Simulation summary

Within PBE, a (010) slab of zirconium tantalum carbide (ZrTa$_{4}$C$_{5}$) (Immm, No. 71) (4.5 Å thick) is found to have an E$_{vac}$ − E$_{F}$ of 3.16 eV. Experimentally, Ta0.8Zr0.2C (alloy) has a work function of 4.01 eV (polycrystal, 1800 K, effective work function for A = 120 A/cm2/K2, vacuum hot-pressed, thermionic emission).

Within revPBE, a (010) slab of ordered Hf$_{0.5}$Ti$_{0.5}$Si (P2$_{1}$/m, No. 11) (5.6 Å thick) is found to have an E$_{vac}$ − E$_{F}$ of 3.83 eV.

A (010) slab of ordered Ta$_{0.5}$Nb$_{0.5}$P (Cm, No. 8) (8.4 Å thick) was studied in PBE, where its E$_{vac}$ − E$_{F}$ equals 4.66 eV.

A sheet of MoSeTe (Pnma) (3 layers) was studied in LDA, where its E$_{vac}$ − E$_{F}$ equals 4.76 eV.

A (100) slab of platinum palladium silicide (PtPdSi) (I$\bar{4}$m2, No. 119) (6.0 Å thick) was studied in vdW-DF-cx, where its E$_{vac}$ − E$_{F}$ equals 4.94 eV.

A (001) slab of B1 cadmium(II) selenide (11.5 Å thick) was studied in PW91, where its E$_{vac}$ − E$_{F}$ equals 5.25 eV.

Within r2SCAN, the (0001) surface of C40 VSi2 (P6422) (8.4 Å film) (remark: doubtful) is found to have an E$_{vac}$ − E$_{F}$ of 4.07 eV. Experimentally, VSi2 (P6222) has a work function of 3.2 eV (298 K).

Within LDA, the (11-20) surface of MoP (P-6m2) (9.7 Å film) is found to have an E$_{vac}$ − E$_{F}$ of 4.62 eV.

Within PBEsol, a (11$\bar{2}$0) slab of moncheite (platinum ditelluride) (8.1 Å thick) is found to have an E$_{vac}$ − E$_{F}$ of 4.88 eV. In the lab, PtTe2 (1T, P-3m1) shows a work function of 4.65 eV (single crystal, (001) face, ultraviolet photoelectron spectroscopy).

The (110) surface of fluorite-type PtAl2 (Fm-3m) (16.8 Å film) was studied in PBE, where its E$_{vac}$ − E$_{F}$ equals 4.51 eV.

Within PBEsol, a (11$\bar{2}$0) slab of Mn-Co compound MnCo (P$\bar{6}$m2, No. 187) (4.9 Å thick) (remark: doubtful) is found to have an E$_{vac}$ − E$_{F}$ of 4.28 eV.

Within BLYP, a (0001) slab of W-Rh compound WRh$_{3}$ (P6$_{3}$/mmc, No. 194) (10.8 Å thick) is found to have an E$_{vac}$ − E$_{F}$ of 4.89 eV.

The (100) surface of Fe4Co (C2/m) (10.5 Å film) was studied in r2SCAN (remark: doubtful), where its E$_{vac}$ − E$_{F}$ equals 4.56 eV.

Within PBEsol, a (001) slab of nickel (8.7 Å thick) is found to have an E$_{vac}$ − E$_{F}$ of 5.05 eV. When it is measured, the work function is 5.22 eV ((001) face).

Within optB86b-vdW, a (100) slab of monoclinic cobalt monogermanide (C2/m, No. 12) (17.4 Å thick) is found to have an E$_{vac}$ − E$_{F}$ of 4.66 eV.

A (0001) slab of Mo$_{2}$As$_{2}$O (R$\bar{3}$m, No. 166) (18.9 Å thick) was studied in PBEsol, where its E$_{vac}$ − E$_{F}$ equals 4.79 eV.